First-principles data

AuInTe2 (P21) / PBEsol / calculated energy gap: 0.3 eV
Ni5Fe (P2/m, no. 10) / r2SCAN / DOS within ~0.4 eV of EF: 0.776 states/eV per atom / degree of spin polarisation around EF: -64.76 % / largest atomic spin magnetic moment: 3.120 μ_B
cubic inverse perovskite Ca3GeO, Ge-site Te, 1/8 substitution / HSE06 / calculated maximum bandgap in the neighbourhood of the Fermi energy: 0.491 eV / calculated energy separation between the highest filled and lowest empty states: 0.000 eV; vs measured: undoped Ca3GeO (Imma): band gap 0.8 eV (powder, diffuse reflectance)
Cu9Pd2Pt (P4/mmm, no. 123), neutral Cu vacancy (site 1 of 4), pure-element reservoirs, 48-atom supercell / r2SCAN+SOC (remark: doubtful: it includes the strain energy of another functional's geometry) / E_form: 1.4 eV
Ti2RuAl3 (P63/mmc), (10-10) surface, 8.8 Å film / HSE06 / DOS within ~0.2 eV of EF: 0.701 states/eV per atom
ZnAu2Ni (P4mm, no. 99), (1 1 0) face, 4.0 Å thin film / HSE06 (remark: doubtful) / DOS within ~0.2 eV of EF: 0.327 states/eV per atom
Hf6RuAl2 (P-62m), neutral Hf vacancy (13-fold site), 27-atom cell, from the pure elements / PBEsol / E_form: 3.1 eV
ordered Cd0.5Zn0.5O (Cmc21, no. 36), (0 1 0) face, 19.0 Å thin film / r2SCAN / surface formation energy: 1.3 J/m^2
MoSTe (Imm2, no. 44) / rev-vdW-DF2 / calculated energy gap: 0.7 eV
CCdTS (Pmn21, no. 31), S-site Br (site 1 of 3), 1/16 substitution / r2SCAN+D3(BJ) / net μ_spin per cell: 0.926 μ_B / largest atomic spin magnetic moment: 0.154 μ_B
LaNi2SnP (P4/nmm) / r2SCAN / a-axis lattice constant: 4.305 angstrom / length of lattice vector c: 9.762 angstrom / density: 7.452 g/cc / mean nearest-neighbour (NN) spacing: 2.554 angstrom / separation of the closest pair of atoms: 2.315 angstrom
Bi2SmO4Br (P4/mmm, no. 123), neutral Br vacancy, supercell of 32 atoms / PBEsol / DOS within ~0.4 eV of EF: 0.762 states/eV per atom / degree of spin polarisation around EF: 96.74 % / net μ_spin per cell: 20.61 μ_B / largest atomic spin magnetic moment: 5.068 μ_B
CoUPb2O6 (Fm-3m, no. 225) / PBEsol (remark: doubtful) / net magnetic moment μ: 0.3 Bohr magnetons per atom
VP4 (C2/m) / r2SCAN-L / DOS within ~0.2 eV of EF: 0.421 states/eV per atom
Ir2B3 (P63/mmc, no. 194) / PBEsol (remark: without LO-TO splitting) / highest phonon wavenumber at q = 0 (without LO–TO splitting): 672 cm⁻¹
uranium oxysulphide (P4/nmm, no. 129) / PBEsol+U / largest atomic spin magnetic moment: 2.028 μ_B; vs measured: ordered moment 1.9 μB (for U, 4.2 K)
ZnKAs (P-6m2, no. 187), As-site P, 1/12 substitution / TASK / calculated maximum bandgap in the neighbourhood of the Fermi energy: 1.641 eV / calculated energy separation between the highest filled and lowest empty states: 1.641 eV
Pd2AsSe (P21/c, no. 14), (0 0 1) face, 8.5 Å thin film / TM / DOS within ~0.2 eV of EF: 0.463 states/eV per atom
AlZn2CaSi (Imm2, no. 44), (1 0 0) face, 12.0 Å thin film / optPBE-vdW (remark: doubtful: it includes the strain energy of another functional's geometry) / surface formation energy: 1.0 J/m^2
Hf3Rh4In (R-3m), neutral Hf-on-Rh antisite (8-fold site), 32-atom cell / r2SCAN / DOS within ~0.4 eV of EF: 0.680 states/eV per atom
Sc5MoN6 (C2/m), (010) surface, 14.0 Å film / PBEsol / surface formation energy: 2.6 J/m^2
Zr4O (R-3, no. 148), neutral O vacancy (site 2 of 2), supercell of 30 atoms / PBEsol / DOS within ~0.4 eV of EF: 0.758 states/eV per atom
Pd3AuBi6Sb2 (R-3), Ag substituting for Au, 1 in 4 / MACE-MPA-0 (machine-learned potential) / substitution energy: 0.5 eV
Mn2YB2 (I4/mmm, no. 139), neutral Mn-on-Y antisite defect, supercell of 25 atoms / LDA / DOS within ~0.4 eV of EF: 0.676 states/eV per atom / degree of spin polarisation around EF: 3.02 % / net μ_spin per cell: 20.67 μ_B / largest atomic spin magnetic moment: 4.301 μ_B